Within PET-MAD-S 1.6 (machine-learned potential), β-Si3N4 [P63/m] is found to have a direction-averaged lattice contribution to the thermal conductivity at 300 K of 165.1 W/mK, a lattice contribution to the thermal conductivity normal to the c axis at 300 K of 109.4 W/mK, a c-axis lattice thermal conductivity at 300 K of 276.3 W/mK and an average κ$_L$ at 300 K (isotopically pure) of 172.9 W/mK. Experimentally, it has a thermal conductivity of 0.3 W/(cm K), or 30 W/(m K) (β, ceramic, 298 K, hot-pressed), a thermal conductivity of 69 W/(m K) (in the basal plane, 300 K) and a thermal conductivity of 180 W/(m K) (along c, 300 K).

antifluorite disodium selenide was studied in DFT-PBEsol, where its direction-averaged lattice contribution to the thermal conductivity at 300 K equals 4.272 W/mK and its average κ$_L$ at 300 K (isotopically pure) equals 4.318 W/mK.

rock-salt CaTe [Fm-3m] was studied in DFT-PBEsol, where its direction-averaged lattice contribution to the thermal conductivity at 300 K equals 10.21 W/mK and its average κ$_L$ at 300 K (isotopically pure) equals 10.61 W/mK.

cadmium monoxide (CdO) [F-43m] was studied in DFT-r2SCAN, where its direction-averaged lattice contribution to the thermal conductivity at 300 K equals 16.58 W/mK and its average κ$_L$ at 300 K (isotopically pure) equals 17.22 W/mK.

CaHgF4 [P4/nmm] (2 + 2 superlattice) was studied in DFT-r2SCAN, where its direction-averaged lattice contribution to the thermal conductivity at 300 K equals 2.768 W/mK, its lattice contribution to the thermal conductivity normal to the c axis at 300 K equals 3.125 W/mK, its c-axis lattice thermal conductivity at 300 K equals 2.053 W/mK and its average κ$_L$ at 300 K (isotopically pure) equals 2.771 W/mK.

cubic mercury(II) telluride [F-43m] was studied in DFT-PBEsol (remark: doubtful: the differences between the cells may be largely numerical noise or rounding), where its direction-averaged lattice contribution to the thermal conductivity at 300 K equals 2.385 W/mK and its average κ$_L$ at 300 K (isotopically pure) equals 2.397 W/mK. In the lab, it shows a thermal conductivity of 0.02 W/(cm K).

Within DFT-PBEsol, Cd$_6$TeSe$_5$ [P31m] is found to have a direction-averaged lattice contribution to the thermal conductivity at 300 K of 4.658 W/mK, a lattice contribution to the thermal conductivity normal to the c axis at 300 K of 4.536 W/mK, a c-axis lattice thermal conductivity at 300 K of 4.903 W/mK and an average κ$_L$ at 300 K (isotopically pure) of 4.713 W/mK.

ordered In$_{0.125}$Ga$_{0.875}$Sb [F-43m] was studied in PET-OMat-S (machine-learned potential), where its direction-averaged lattice contribution to the thermal conductivity at 300 K equals 14.11 W/mK and its average κ$_L$ at 300 K (isotopically pure) equals 14.25 W/mK. Measurements on In0.125Ga0.875Sb (alloy, F-43m) find a thermal conductivity of 0.08 W/(cm K) (polycrystal, 300 K).

Within DFT-r2SCAN, CaZn$_3$O$_4$ [R-3m] is found to have a direction-averaged lattice contribution to the thermal conductivity at 300 K of 3.867 W/mK, a lattice contribution to the thermal conductivity normal to the c axis at 300 K of 4.155 W/mK, a c-axis lattice thermal conductivity at 300 K of 3.291 W/mK and an average κ$_L$ at 300 K (isotopically pure) of 3.896 W/mK.

Within PET-OMat-S+D3(BJ) (machine-learned potential), Cd2SeTe [I-42d] is found to have a direction-averaged lattice contribution to the thermal conductivity at 300 K of 3.941 W/mK, a lattice contribution to the thermal conductivity normal to the c axis at 300 K of 3.953 W/mK, a c-axis lattice thermal conductivity at 300 K of 3.917 W/mK and an average κ$_L$ at 300 K (isotopically pure) of 3.983 W/mK.

Within PET-OMat-S (machine-learned potential), TiGeO$_4$ [Cmmm] (at 10 GPa) is found to have a direction-averaged lattice contribution to the thermal conductivity at 300 K of 23.03 W/mK and an average κ$_L$ at 300 K (isotopically pure) of 23.52 W/mK.

ordered Mg$_{0.75}$Zn$_{0.25}$O [Imm2] (at 8 GPa) was studied in DFT-r2SCAN, where its direction-averaged lattice contribution to the thermal conductivity at 300 K equals 34.49 W/mK and its average κ$_L$ at 300 K (isotopically pure) equals 36.07 W/mK.

ordered BaS$_{0.5}$Se$_{0.5}$ [R-3m] was studied in PET-OMat-S (machine-learned potential), where its direction-averaged lattice contribution to the thermal conductivity at 300 K equals 3.462 W/mK, its lattice contribution to the thermal conductivity normal to the c axis at 300 K equals 3.253 W/mK, its c-axis lattice thermal conductivity at 300 K equals 3.880 W/mK and its average κ$_L$ at 300 K (isotopically pure) equals 3.491 W/mK.

GaAlB$_3$N$_5$ [R3m] (at 5 GPa) was studied in PET-MAD-S 1.6 (machine-learned potential), where its direction-averaged lattice contribution to the thermal conductivity at 300 K equals 63.38 W/mK, its lattice contribution to the thermal conductivity normal to the c axis at 300 K equals 80.98 W/mK and its average κ$_L$ at 300 K (isotopically pure) equals 68.03 W/mK.

CdZn$_2$S$_3$ [P3m1] (+1.6% biaxial strain in the (11-20) plane) was studied in PET-OMAD-S (machine-learned potential), where its direction-averaged lattice contribution to the thermal conductivity at 300 K equals 11.06 W/mK, its lattice contribution to the thermal conductivity normal to the c axis at 300 K equals 11.83 W/mK, its c-axis lattice thermal conductivity at 300 K equals 9.505 W/mK and its average κ$_L$ at 300 K (isotopically pure) equals 11.61 W/mK.

ordered In$_{0.75}$Ga$_{0.25}$N [P-43m] was studied in PET-MAD-S 1.6+D3(BJ) (machine-learned potential), where its direction-averaged lattice contribution to the thermal conductivity at 300 K equals 72.23 W/mK and its average κ$_L$ at 300 K (isotopically pure) equals 73.56 W/mK.

calcium difluoride (CaF$_2$) [P4$_2$/mnm] was studied in PET-MAD-S 1.6 (machine-learned potential), where its direction-averaged lattice contribution to the thermal conductivity at 300 K equals 6.600 W/mK, its lattice contribution to the thermal conductivity normal to the c axis at 300 K equals 5.383 W/mK, its c-axis lattice thermal conductivity at 300 K equals 9.034 W/mK and its average κ$_L$ at 300 K (isotopically pure) equals 6.619 W/mK. Experimentally, CaF2 (Fm-3m) has a thermal conductivity of 9.5 W/(m K) (298 K). Experimentally, CaF2 (phase not stated) has a thermal conductivity of 9.7 W/(m K) (298 K, undoped).

PNO [P-4] was studied in PET-OMat-S (machine-learned potential), where its direction-averaged lattice contribution to the thermal conductivity at 300 K equals 27.89 W/mK, its lattice contribution to the thermal conductivity normal to the c axis at 300 K equals 31.54 W/mK, its c-axis lattice thermal conductivity at 300 K equals 20.60 W/mK and its average κ$_L$ at 300 K (isotopically pure) equals 27.91 W/mK.

Within PET-OMAD-S+D3(BJ) (machine-learned potential), ordered Zn$_{0.75}$Cd$_{0.25}$Se [P-43m] is found to have a direction-averaged lattice contribution to the thermal conductivity at 300 K of 7.724 W/mK and an average κ$_L$ at 300 K (isotopically pure) of 7.907 W/mK.

Within PET-MAD-S 1.6 (machine-learned potential), NaNbO$_2$ [P6$_3$/mmc] is found to have a direction-averaged lattice contribution to the thermal conductivity at 300 K of 25.58 W/mK, a lattice contribution to the thermal conductivity normal to the c axis at 300 K of 35.11 W/mK, a c-axis lattice thermal conductivity at 300 K of 6.541 W/mK and an average κ$_L$ at 300 K (isotopically pure) of 25.59 W/mK.

Zn4SSe3 [P-43m] was studied in DFT-r2SCAN, where its direction-averaged lattice contribution to the thermal conductivity at 300 K equals 15.50 W/mK and its average κ$_L$ at 300 K (isotopically pure) equals 16.16 W/mK.

Within DFT-r2SCAN, ZnGa$_2$GeN$_4$ [I-42m] is found to have a direction-averaged lattice contribution to the thermal conductivity at 300 K of 83.60 W/mK, a lattice contribution to the thermal conductivity normal to the c axis at 300 K of 82.27 W/mK, a c-axis lattice thermal conductivity at 300 K of 86.26 W/mK and an average κ$_L$ at 300 K (isotopically pure) of 93.14 W/mK.

CdHg$_2$SeTe$_2$ [P3m1] was studied in DFT-PBEsol (remark: doubtful: two programs disagree under PBEsol), where its direction-averaged lattice contribution to the thermal conductivity at 300 K equals 1.343 W/mK, its lattice contribution to the thermal conductivity normal to the c axis at 300 K equals 1.368 W/mK, its c-axis lattice thermal conductivity at 300 K equals 1.292 W/mK and its average κ$_L$ at 300 K (isotopically pure) equals 1.348 W/mK.

Ga$_6$As$_5$Sb [P-4m2] was studied in PET-OMat-S (machine-learned potential), where its direction-averaged lattice contribution to the thermal conductivity at 300 K equals 17.62 W/mK, its lattice contribution to the thermal conductivity normal to the c axis at 300 K equals 19.53 W/mK, its c-axis lattice thermal conductivity at 300 K equals 13.80 W/mK and its average κ$_L$ at 300 K (isotopically pure) equals 17.90 W/mK.

r-boron nitride [R3m] (+3% uniaxial strain along [11-20]) was studied in rev-vdW-DF2 (remark: doubtful: two programs disagree under rev-vdW-DF2), where its direction-averaged lattice contribution to the thermal conductivity at 300 K equals 343.6 W/mK, its lattice contribution to the thermal conductivity normal to the c axis at 300 K equals 510.0 W/mK, its c-axis lattice thermal conductivity at 300 K equals 10.79 W/mK and its average κ$_L$ at 300 K (isotopically pure) equals 396.6 W/mK. Measurements on unstrained BN (P63/mmc) find a thermal conductivity of 4.8 W/(m K) (along c, 295 K, time-domain thermoreflectance). Measurements on unstrained BN (cubic, F-43m) find a thermal conductivity of 6 W/(cm K) (polycrystal). Measurements on unstrained BN (hexagonal, P63/mmc) find a thermal conductivity of 400 W/(m K) (in the basal plane, 298 K, bulk, approximate).

MgCd2HgSe4 [Amm2] was studied in DFT-PBEsol (remark: doubtful), where its direction-averaged lattice contribution to the thermal conductivity at 300 K equals 1.938 W/mK and its average κ$_L$ at 300 K (isotopically pure) equals 1.957 W/mK.

Within PET-MAD-S 1.6 (machine-learned potential), ordered Mg$_{0.5}$Zn$_{0.5}$O [P4/mmm] (-3% uniaxial strain along [110]) is found to have a direction-averaged lattice contribution to the thermal conductivity at 300 K of 17.62 W/mK, a lattice contribution to the thermal conductivity normal to the c axis at 300 K of 19.96 W/mK, a c-axis lattice thermal conductivity at 300 K of 12.94 W/mK and an average κ$_L$ at 300 K (isotopically pure) of 18.13 W/mK.

Within PET-MAD-S 1.6+D3(BJ) (machine-learned potential), BaAl$_2$Se$_4$ [Cccm] is found to have a direction-averaged lattice contribution to the thermal conductivity at 300 K of 2.531 W/mK and an average κ$_L$ at 300 K (isotopically pure) of 2.586 W/mK.

Within PET-OMat-S (machine-learned potential), NaMgSb [P4/nmm] is found to have a direction-averaged lattice contribution to the thermal conductivity at 300 K of 1.641 W/mK, a lattice contribution to the thermal conductivity normal to the c axis at 300 K of 1.883 W/mK, a c-axis lattice thermal conductivity at 300 K of 1.158 W/mK and an average κ$_L$ at 300 K (isotopically pure) of 1.678 W/mK.

Within PET-MAD-S 1.6+D3(BJ) (machine-learned potential), wurtzite ZnTe [P63mc] (+3.38% shear strain between [0001] and [1-100]) is found to have a direction-averaged lattice contribution to the thermal conductivity at 300 K of 26.86 W/mK, a lattice contribution to the thermal conductivity normal to the c axis at 300 K of 26.60 W/mK, a c-axis lattice thermal conductivity at 300 K of 27.40 W/mK and an average κ$_L$ at 300 K (isotopically pure) of 28.13 W/mK. Experimentally, unstrained ZnTe (F-43m) has a thermal conductivity of 18 W/(m K) (300 K) and a thermal conductivity of 0.18 W/(cm K) (300 K, lattice part).

zinc monoxide (ZnO) (-0.75% biaxial strain in the (10-10) plane) was studied in PET-MAD-S 1.6 (machine-learned potential), where its direction-averaged lattice contribution to the thermal conductivity at 300 K equals 52.89 W/mK, its lattice contribution to the thermal conductivity normal to the c axis at 300 K equals 49.17 W/mK, its c-axis lattice thermal conductivity at 300 K equals 60.33 W/mK and its average κ$_L$ at 300 K (isotopically pure) equals 59.46 W/mK. As measured, unstrained ZnO (P63mc) has a thermal conductivity of 54 W/(m K) (single crystal, along c, 300 K). As measured, unstrained ZnO (wurtzite, P63mc) has a thermal conductivity of 0.54 W/(cm K), or 54 W/(m K) (approximate value) and a thermal conductivity of 60 W/(m K) (in the basal plane).

Föppl-structure dilithium peroxide (+1.6% biaxial strain in the (10-10) plane) was studied in DFT-r2SCAN, where its direction-averaged lattice contribution to the thermal conductivity at 300 K equals 5.831 W/mK, its lattice contribution to the thermal conductivity normal to the c axis at 300 K equals 6.224 W/mK, its c-axis lattice thermal conductivity at 300 K equals 5.045 W/mK and its average κ$_L$ at 300 K (isotopically pure) equals 5.888 W/mK.